First-principles data

r2SCAN predicts that HfAu in P4/mmm has an average volume per atom of 19 Å³ per atom.
r2SCAN+U gives SrCu2O2 in I41/amd a shear modulus G of 30 GPa and a Young's modulus (Y) of 82 GPa.
PBE0, of the electrons alone, at long wavelengths gives SrZn2O3 in Immm a double refraction of 0.035 and a refraction index of 1.962.
r2SCAN gives CsScO2 in Fd-3m a heat of formation of -2.9 eV atom⁻¹.
r2SCAN gives Nb2O2(Se2O5)(SeO3)2 in Pc a r2SCAN-calculated ε_inf of 4.37.
r2SCAN+rVV10, from the optical spectrum gives Y2In in P6_3/mmc a plasma frequency ωp of the free electrons of 1.52 eV.
the Boltzmann equation for a metal (r2SCAN, scaled by Ziman's formula, with PBEsol's spin-orbit correction) predicts that Sc2HgN in Cmcm has a phonon contribution to the resistivity at 77 K from Ziman's formula with the r2SCAN functional and any spin-orbit coupling (SOC) correction of 4.76 uOhm cm.
PBEsol predicts that YPd2Si2 in I4/mmm has an average volume per atom of 17 Å³ per atom.
r2SCAN gives the Cs3Ta(O2)4(310) surface in I-42m (remark: perhaps lowered by a distortion) a surface energy per unit area of 0.5 J m-2.
r2SCAN with independent particles and HSE06's gap, where absorption reaches 1 per μm gives ZrSnO4 in Cmmm (remark: 0.71 eV above the gap) a threshold energy hν for an absorption coefficient of 1 per micron of 4.61 eV.
Boltzmann equation in the hybrid HSE06 predicts that Na3MoO4 in Pmn2_1 (temperature: 300) has a HSE06-BTE average phonon linewidth normalized by frequency at 300 K of 2.90 % and a coherence fraction κC/κL at 300 K (HSE06, BTE) of 10.97 %.
Boltzmann equation in r2SCAN predicts that Li3MnO3 in P4_2/mnm (remark: without scattering by spins) has a maximum-to-minimum directional phonon thermal conductivity ratio at 300 K from the r²SCAN functional of 1.24, a minimum over directions of the r2SCAN lattice thermal conductivity (LTC) at 300 K of 3.81 W m-1 K-1 and a mean κ_lat at T = 300 K obtained by solving the phonon Boltzmann equation with r2SCAN force constants of 4.42 W m-1 K-1.
phonons at Γ and the response to a field (r2SCAN) predicts that BeCdGe2P4 in I-4 has a low-frequency dielectric constant used as input to AMSET of 12.1 and an effective energy of the polar optical phonons of 44 meV.
phonons at Γ and the response to a field (r2SCAN+rVV10) predicts that B3 BeSe has a low-frequency dielectric constant used as input to AMSET of 7.4 and an effective energy of the polar optical phonons of 72 meV.
r2SCAN, of the electrons alone, at long wavelengths predicts that K2ZnSi2O6 in C222_1 has a double refraction of 0.017 and a refraction index of 1.599.
PBEsol with the coupling to phonons predicts that AcPd2Si2 in C2/c has a linear specific heat coefficient of 8.58 mJ/(mol K²).
r2SCAN predicts that La11Ir4In9 in Cmmm has a magnetic moment per atom of 0.0 μ_B/atom.
r2SCAN+rVV10 predicts that MgAl2SiN4 in Pmn21 has a bulk modulus B0 of 201 GPa.
r2SCAN with the coupling to phonons gives Ga3Se4 in Fd-3m a γ (r2SCAN, with SOC correction if any) of 6.48 mJ/(mol K²).
r2SCAN+rVV10 predicts that BiTeO4 in Cc has a static dielectric constant ε0 of 32. Experiment gives BiTeO4 (phase not stated) a static permittivity of 39 (ceramic, microwave frequency, sintered in oxygen).
the Bethe-Salpeter equation (on r2SCAN's bands) gives cubic Ag2MoO4 an Eb^BSE (lowest singlet exciton) of 0.580 eV, a singlet–triplet energy gap ΔEST of 137.2 meV, a polarization-maximized oscillator strength of the lowest bright excitonic transition of 1.1 per nm³, a total oscillator strength of the lowest bright exciton of 1.14 per nm³, an E(first non-dark singlet) − E(S1) of 439 meV and an E(first bright exciton) − E(S1) of 439 meV.
r2SCAN gives the La3HgO2(100) surface in C2/m an electron work function of 3.1 eV.
r2SCAN gives Sr3Ge2O7 in I4/mmm (temperature: 300) a r2SCAN-BTE phonon thermal conductivity at 300 K, maximised over all directions of 9.10 W m-1 K-1, a Tr(κL)/3 of the isotopically pure material at 300 K (BTE, r2SCAN functional) of 7.83 W m-1 K-1, a Γ_4ph/Γ_total of heat-carrying phonons at 300 K (r2SCAN, BTE) of 5.9 %, a Λ50 at 300 K (phonon BTE, r2SCAN) of 31.9 nm, a BTE-calculated LTC along the a axis at 300 K using r2SCAN of 9.10 W m-1 K-1 and a lattice thermal conductivity along the b axis at 300 K (BTE, r2SCAN) of 9.10 W m-1 K-1.
r2SCAN gives the BeCdGe2Sb4(121) surface in I-4 a surface energy per unit area of 0.6 J m-2.
r2SCAN predicts that the Fe4Zn(01-15) surface in R-3m has an electron work function of 4.7 eV.
r2SCAN+rVV10 gives scheelite-type ThGeO4 a bulk modulus B0 of 194 GPa. In experiments on it, the bulk modulus is 186 GPa (powder, synchrotron XRD in diamond-anvil cell).
r2SCAN+DMFT at 600 K with a fixed double counting, paramagnetic, with an assumed rate for phonons gives TiFeNi6 in P4/mmm a DMFT-calculated specific electrical resistance at 600 K of 161 uOhm cm.
r2SCAN gives trirutile-type Bi2MgO6 a r2SCAN-BTE phonon thermal conductivity at 300 K, maximised over all directions of 13.86 W m-1 K-1 and a r2SCAN gain in phonon thermal conductivity at 300 K with all elements monoisotopic of 0.3 %.
HSEsol gives Ba5Bi2O2 in P4/mmm an average volume per atom of 33 Å³ per atom.
r2SCAN+DMFT at 600 K with a fixed double counting predicts that HfMn6GaSn5 in P-6m2 has a sensitivity of the electrical resistivity to a factor-of-ten decrease in the assumed scattering rate of 1 %, a thermoelectric power factor S²σ of the paramagnetic phase at 600 K from DMFT of 0.0 μW/(cm K²) and a κel (DMFT, PM phase, T = 600 K) of 6.7 W m-1 K-1.
HSE06 gives Ca2HgCdS4 in I-42m a calculated minimum vertical gap between the valence and conduction bands of 2.66 eV, a calculated density of 3.82 g/cm^3 and an energy above the lowest-energy combination of other phases of 164 meV atom⁻¹.
r2SCANh predicts that BaPb(BO3)2 in R-3 has a heat of formation of -2.3 eV atom⁻¹.